First-principles data

| Compound | Space group | System | Method | Result | measured |
|---|---|---|---|---|---|
| Ba₃Y₄O₉ | R3 | +2.4% biaxial strain in the (0001) plane | HSE06 | calculated band gap 4.77 eV | unstrained Ba3Y4O9 (R3): band gap 5.59 eV (powder, diffuse reflectance) |
| Pd8CoCuIn6 | I4/mmm | - | r²SCAN | formation energy -0.43 eV per atom | - |